DFT results

According to r2SCAN0, ordered RuGe0.25Si0.75 (space group R3, No. 146) (remark: doubtful: the step to a band edge, which was taken from another method's bands, may not hold here) has a theoretical band gap E_g of 1.39 eV.
According to DFT (LDA), the Zn-Ga-Al compound ZnGaAl (space group P4mm, No. 99) has a density of electronic states g(E) within roughly 0.2 eV on either side of the Fermi level of 0.334 states/eV per atom and an average electron speed at the Fermi level of 12.44 10⁵ m/s.
Experiment gives unstrained AsF5 (P63/mmc) a volume of 15.42 Å³/atom (diffraction). At the rev-vdW-DF2 level, AsF5 (space group I4/m) (+1% biaxial strain in the (001) plane) (remark: doubtful) shows a cell volume per atom of 13.7 Å3/atom.
At the DFT (PBE) level, CoCu (space group Pm-3m) (at 10 GPa) shows a magnetic moment per atom of 0.72 Bohr magnetons per atom.
In the lab, Mg0.5Zn0.5O (alloy, P63mc) shows a band gap of 4.5 eV (film). According to HSE06@PBE, ordered Mg0.5Zn0.5O (space group P3m1, No. 156) has a theoretical smallest direct gap of 3.229 eV.
At the GLLB-SC level, AgYS2 (space group R-3m) shows an average electron effective mass of 0.88 m0.
According to rev-vdW-DF2, the tungsten molybdenum silicide W2MoSi6 (space group C2/m, No. 12) (biaxial ε_∥ = +0.5%, (010) plane) has a density of electronic states g(E) within roughly 0.2 eV on either side of the Fermi level of 0.089 states/eV per atom.
As measured, SiO2 (P42/mnm) at ambient pressure has an optical gap of 8.75 eV (single crystal, 290 K, optical absorption threshold). According to GW (G0W0 from PBE), rutile-type silica (at 8 gigapascals) has a theoretical smallest direct gap of 8.336 eV.
At the PET-OMat-S (machine-learned potential) level, YIn2N3 (space group C2/c) shows a shear modulus (VRH average) of 88.63 GPa, a Hill-averaged Young's modulus of 224.5 GPa, a Poisson's ratio (Voigt–Reuss–Hill average) of 0.267, a longitudinal acoustic velocity (polycrystalline average) of 6.168 km/s, a transverse sound velocity v_t of the polycrystalline aggregate of 3.479 km/s and an elastic Debye temperature θ_D of 482.4 K.
According to DFT (r2SCAN), Ba2TiRuO6 (space group P4/mmm) (at 6 GPa) has a magnetic moment per atom of 0.20 Bohr magnetons per atom.
According to DFT (PBE), the indium scandium aluminum nitride In2ScAlN4 (space group Cm, No. 8) (under uniaxial strain of +1% in the [100] direction) has an average electron effective mass of 0.18 m0.
At the rev-vdW-DF2 level, WMoSTe3 (space group P3m1) shows a cell volume per atom of 23.3 Å3/atom.
At the PET-OMat-S (machine-learned potential) level, the rhenium tungsten molybdenum oxide ReWMoO9 (space group P2/m, No. 10) shows a cell volume per atom of 15.3 Å3/atom.
According to PET-OMat-S (machine-learned potential), ordered Ta0.5Nb0.5S4 (space group P422, No. 89) (remark: without LO-TO splitting) has a highest Γ-point phonon frequency of 386 1/cm.
At the PBE+D3(BJ) level, copper(I) iodide (CuI) (space group P4/nmm, No. 129) (under uniaxial strain of -1% in the [110] direction) shows an energy relative to the unstrained structure of 0.019 meV/atom and an applied uniaxial stress (σ > 0 for tension) of -0.032 GPa.
At the DFT (LDA) level, NiSi3P4 (space group I-42m, No. 121) (under uniaxial strain of +3% in the [110] direction) shows an average strain perpendicular to the loading direction of -0.778 %.